Within optB88-vdW, LaIrAl6 in #123 is found to have a DOS near EF (about ±0.4 eV) of 0.329 states/eV per atom.

Within HSE06 hybrid DFT, hexagonal indium zinc sulfide in #186 is found to have a calculated Eg^dir of 1.041 eV. When it is measured, the band gap is 2.4 eV (hexagonal, powder, UV-vis diffuse reflectance).

Co2FeGe in Pm-3m was studied in r2SCAN meta-GGA, where its net magnetic moment μ equals 1.50 μB/atom. Experiment gives Co2FeGe (full-Heusler, Fm-3m) a saturation moment per atom of 1.435 μB.

Within HSE12s, monazite-type strontium selenate(001) surface (10.4 Å thick) is found to have a calculated Eg^dir of 6.247 eV.

Within PET-OMat-S (machine-learned potential), Y3CoTe(010) surface in #11 (9.7 Å thick) is found to have a surface formation energy of 0.92 J m-2.

Within LDA+U, substitutional cobalt on the lithium site in Li2CrO2F in #164 (site fraction 1/8) (remark: not the ground state) is found to have a total magnetization of the cell of 14 μB and a largest local spin magnetic moment μ_spin of 2.891 μB.

Within r2SCAN meta-GGA, the (100) surface of Ti5As2S in Pbam (10.2 Å film) is found to have a surface formation energy of 1.95 J m-2.

uranium oxide selenide(100) surface in #129 (3.8 Å thick) was studied in DFT (PBEsol), where its surface formation energy equals 0.61 J m-2.

CrAsTe(001) surface in #198 (12.5 Å thick) was studied in HISS, where its calculated band gap Eg equals 0.92 eV.

Cu2CdO4 in #88 was studied in DFT (PBEsol), where its elastic stiffness coefficient c13 equals 110.4 GPa, its elastic stiffness coefficient c33 equals 310.0 GPa, its elastic stiffness coefficient c44 equals 57.81 GPa and its Poisson's ratio from the Hill-averaged bulk and shear moduli equals 0.337.

Within HSE06 hybrid DFT, ordered Mg4AuCu2Al0.5Ga0.5 in #10 (remark: doubtful: the cell and its end members may not have kept one structure) is found to have an enthalpy of mixing ΔH_mix from the R-3m end members Mg4AuCu2Ga and Mg4AuCu2Al of -0.389 meV/atom.

Within r2SCAN meta-GGA, substitutional zirconium on the scandium site (site 1 of 2) in MgSc2GeO6 in #146 (site fraction 1/14) is found to have a substitutional energy of 2.43 eV.

A neutral Ni-on-Ca antisite in CaLaNi4In2 in Pmm2 (32-atom cell, from the pure elements) was studied in MACE-MPA-0 (machine-learned potential), where its defect formation enthalpy ΔHf equals 1.99 eV.

CoPt5Ni4 in #123 was studied in r2SCAN meta-GGA, where its DOS near EF (about ±0.2 eV) equals 0.974 states/eV per atom, its spin polarization ratio near the Fermi energy equals -64.72 % and its largest local spin magnetic moment μ_spin equals 2.199 μB.

Within HSE12s, a neutral indium vacancy defect (site 1 of 2) in InGa2PAs2 in #156 (supercell of 36 atoms) (remark: doubtful: the moment doesn't fit the electron count, so bands are partly filled on this k-mesh) is found to have a calculated HOMO-LUMO energy gap ΔEHL of 0.000 eV, a total magnetization of the cell of 0.531 μB and a largest local spin magnetic moment μ_spin of 0.068 μB.

The (010) surface of Ca8Mg2In in Imm2 (8.8 Å film) was studied in r2SCAN meta-GGA, where its DOS near EF (about ±0.2 eV) equals 0.825 states/eV per atom.